With r2SCAN, we obtain for ZrCu2Pb [P63/mmc] an E_form of -0.11 eV per atom.

With LDA, we obtain for CaWMnP2 [I-4m2] a magnetic moment per atom of 0.41 μB per atom.

Calculations on ZrCoGe [Pnma] with PBEsol yield a volume per atom of 15.0 Å^3/atom.

With vdW-DF2, we obtain for Bi2GaSbTe6 [Cm] (remark: doubtful: it includes the strain energy of another functional's geometry) a relative energy vs. the Pm ordering with 30% heteroatomic pairs of -17.35 meV/atom.

With PBEsol, we obtain for lithium orthotantalate (Li3TaO4) [I-43m] a volume per atom of 9.2 Å^3/atom. Measurements on Li3TaO4 (C2/c) find a volume of 9.43 Å³/atom (293 K, diffraction).

Calculations on YMnFeGe2 [I-4m2] (+1.5% biaxial strain in the (001) plane, other dimensions held) with r2SCAN (remark: doubtful) yield a M_orb for the most magnetic atomic species of 0.013 μ_B, an E_strain of 5.243 meV/atom and an average in-plane stress (tensile positive) of 3.054 GPa.

Calculations on C10H12N2 [P-1] with optB86b-vdW (remark: doubtful: it includes the strain energy of another functional's geometry) yield an E_form of -0.08 eV per atom.

With PBEsol, we obtain for FeNi2B [Pnma] (+0.5% biaxial strain in the (001) plane) a cell length a of 5.255 Å, a length of lattice vector b of 6.605 Å, a unit cell dimension c of 4.303 Å, a density of 8.184 g/cm³, an average distance from each atom to its closest neighbor of 2.026 Å and a minimum first-shell distance around Ni of 2.014 Å.

Calculations on Cs2TaOBr5 [I4mm] (at 1.5 GPa) with ωB97X yield a calculated direct gap Eg,dir of 7.872 eV.

Calculations on ZrMoN2 [P3m1] with r2SCAN yield a volume per atom of 11.1 Å^3/atom.

With GLLB-SC, we obtain for AgAuCl4 [C2/m] a calculated direct gap Eg,dir of 1.998 eV.

With rev-vdW-DF2, we obtain for nickel phosphorus trisulfide (NiPS3) [C2/m] (+2% uniaxial strain along [100]) a magnetic moment per atom of 0.00 μB per atom.

Calculations on LiNbPt2 [P4/mmm] (+1% biaxial strain in the (001) plane) with SevenNet-0 (machine-learned potential) yield an E_strain of 1.747 meV/atom and an average in-plane stress (tensile positive) of 1.774 GPa.

Calculations on Ca2In [P-62m] (on the lattice of Sr2In) with PBEsol yield a N(E) within ~0.2 eV of EF of 0.742 states/eV per atom, an isotropic shear modulus μ (Hill approximation) of 9.41 GPa, a VRH-averaged elastic modulus E of 22.56 GPa, a C11 of 25.40 GPa, a C12 of 7.08 GPa and a C13 of 8.98 GPa.

Calculations on UAsSe [P4/nmm] with HSE06 yield a magnetic moment per atom of 0.92 μB per atom. Experiment gives it a saturation moment per atom of 0.43 μB (4.2 K, spontaneous moment from easy-axis magnetisation).

Calculations on In6GaAlN8 [P3m1] (+2.4% biaxial strain in the (0001) plane, other dimensions held) with r2SCAN yield a directionally averaged hole effective mass (harmonic mean) of 0.187 m_e, an E_strain of 17.18 meV/atom and an average in-plane stress (tensile positive) of 7.887 GPa.

Calculations on CsScH2P2O8 [P21/c] (+4.5% uniaxial strain along [100]) with r2SCAN+D3(BJ) yield a wavenumber of the lowest-lying optical phonon at the Brillouin zone centre (negative if imaginary) of 37.14 cm^-1, a ⟨ε∞⟩ of 2.730 and a static refractive index n(0) averaged over directions of 1.652.

With r2SCAN, we obtain for Al2Ga2NAs3 [P3m1] an E_form of -0.39 eV per atom.

Calculations on NbZr2Ru4Ge2Si2 [Immm] with r2SCAN yield an E_form of -0.68 eV per atom.

Calculations on UCu2P2 [P-3m1] with HSE06 yield a N(E) within ~0.2 eV of EF of 0.126 states/eV per atom, a spin polarization ratio near the Fermi energy of 99.26 % and a maximum local spin moment of 1.817 μ_B. In the lab, it shows an ordered moment of 2 μB (for U).

With rSCAN, we obtain for BaAlBr6 [Fm-3m] (remark: doubtful: it includes the strain energy of another functional's geometry) an E_form of -1.47 eV per atom.

With rev-vdW-DF2, we obtain for CSe2 [R-3c] a directionally averaged hole effective mass (harmonic mean) of 1.514 m_e.

With LDA, we obtain for MgSnO2 [I4mm] an E_form of -2.11 eV per atom.

Calculations on Cs2InBiBr6 [Fm-3m] (+2% biaxial strain in the (001) plane) with WC yield a calculated band gap Eg of 1.04 eV.

Calculations on Ba2PdO3 [Immm] (on the lattice of Sr2PdO3) with PBEsol yield a N(E) within ~0.2 eV of EF of 0.135 states/eV per atom.

With MACE-MPA-0+D3(BJ) (machine-learned potential), we obtain for NaMgSbCl6 [P312] a wavenumber of the lowest-lying optical phonon at the Brillouin zone centre (negative if imaginary) of 44.14 cm^-1.

Calculations on rubidium germanium chloride (RbGeCl3) [Pmn21] with PBEsol yield a calculated band gap Eg of 3.15 eV. Experiment gives RbGeCl3 (P21/m) an optical gap of 3.9 eV (powder, UV-visible absorption edge).

Calculations on YScAl2N4 [R3m] with HSE06 yield a calculated direct gap Eg,dir of 2.219 eV.

Calculations on PtNi7 [P-6m2] with LDA yield a bulk modulus K of 256 GPa.

Calculations on NbMn2Ga [Fm-3m] (spins alternating (001) planes) with MVS yield a magnetic moment per atom of 0.00 μB per atom.

Calculations on cesium hexafluorosilicate (Cs2SiF6) [Fm-3m] with PBEsol yield an ε(0) of 5.7.

Calculations on TiIr [Pm-3m] with PET-OMat-S (machine-learned potential) yield an E_form of -0.79 eV per atom.